Simulation summary

SrB2O3F2 (space group P6_3cm, #185) / HSE06 / calculated minimum direct band gap 8.90 eV / theoretical density 4.05 g cm⁻³ / formation energy ΔE_cp relative to the most competing phases 44 meV atom⁻¹
orthorhombic MgSnN2 / r2SCANh / calculated minimum direct band gap 2.26 eV / calculated band gap with SOC 2.26 eV / theoretical density 5.14 g cm⁻³ / formation energy ΔE_cp relative to the most competing phases -103 meV atom⁻¹ [measured: MgSnN2 (alloy, Fm-3m): band gap 2.3 eV]